r²SCAN gives CuFeRh2F12 (P-1) (remark: doubtful: it includes the strain energy of another functional's geometry) a ΔH_f of -1.98 eV atom⁻¹.
r²SCAN predicts that β′-TaRu (started as Cmmm) has a ΔH_f of -0.34 eV atom⁻¹.
GGA-PBEsol gives Zr2PtAg (P4/mmm) a ΔH_f of -0.49 eV atom⁻¹.
GGA-PBE gives yttrium orthotantalate (P-4m2) (remark: doubtful: it includes the strain energy of another functional's geometry) a ΔH_f of -3.09 eV atom⁻¹. As measured, YTaO4 (M' monoclinic, P2/c) has a formation enthalpy of -2067 kJ/mol (powder, 298 K, oxide melt solution calorimetry with literature oxide enthalpies).